Simulation summary

| crystal | space group | system | method | remark | result | measured |
|---|---|---|---|---|---|---|
| hafnium zirconate | No. 119 | - | DFT-PBE | - | calculated Eg (direct) 4.334 eV | - |
| LiH2OCl | No. 63 | +1.5% biaxial strain parallel to (100) | PET-OMat-S (machine-learned potential) | - | V/N 11.5 Å3/atom | unstrained LiH2OCl (Cmcm): volume = 11.10 Å³/atom (diffraction) |
| rocksalt barium monotelluride | No. 225 | - | HSE06@PBE | - | calculated Eg (direct) 2.716 eV | - |
| Ga2YLaO6 | No. 121 | - | SevenNet-l3i5 (machine-learned potential) | - | frequency of the lowest Γ-point optical mode (negative values denote imaginary frequencies) -178.4 cm⁻¹ | - |
| omeiite (OsAs2) | Pnnm | - | RPBE | - | θD from elastic constants 410.9 K | - |
| Al3PAs2 | No. 44 | [010] axis strained uniaxially by +1% | DFT (LDA) | - | directionally averaged hole effective mass (harmonic mean) 0.272 m0; strain energy 0.783 meV per atom; longitudinal stress in uniaxial tension (+) or compression (−) 1.161 GPa | - |
| B2 cobalt monoaluminide | - | lattice fixed to that of CoFe | DFT-PBE | - | K0 188 GPa | unstrained CoAl (Pm-3m): bulk modulus = 162 GPa |
| Nb3WS8 | No. 187 | +2% biaxial strain parallel to (0001) | PBE+D3(BJ) | doubtful | DOS near EF (about ±0.4 eV) 0.525 states/eV per atom | - |
| Mg2CaSb2 | No. 164 | - | WC | - | V/N 28.1 Å3/atom | volume = 28.51 Å³/atom (diffraction) |
| RuCoGeSi | No. 31 | - | SevenNet-0 (machine-learned potential) | - | V/N 13.5 Å3/atom | - |
| Ga2AlP2As | P3m1 | -1% uniaxial strain along [1-100] | HSE06@PBE | - | calculated VBM–CBM gap 2.04 eV | - |
| PbMnTi2O6 | P4/mmm | - | MACE-MPA-0 (machine-learned potential) | - | frequency of the lowest Γ-point optical mode (negative values denote imaginary frequencies) -196.7 cm⁻¹ | - |
| Sn4SSeTe2 | No. 6 | - | rev-vdW-DF2 | - | V/N 29.2 Å3/atom | - |
| In4P2AsSb | No. 160 | (0001) plane strained biaxially by +1.6%, remaining dimensions unchanged | DFT-PBE | - | mean nearest-neighbour (NN) spacing 2.656 Å; shortest Sb–X distance (X in the first shell) 2.800 Å; longest Sb–X distance (X = first-shell neighbor) 2.884 Å | - |
| gamma-magnesium dihydride | - | -2% biaxial strain parallel to (001) | DFT-HSE06 | - | calculated VBM–CBM gap 4.56 eV | - |
| Ni2CoFe2 | No. 107 | - | DFT-PBEsol | - | maximum spin magnetic moment on a single atom 2.545 Bohr magnetons | - |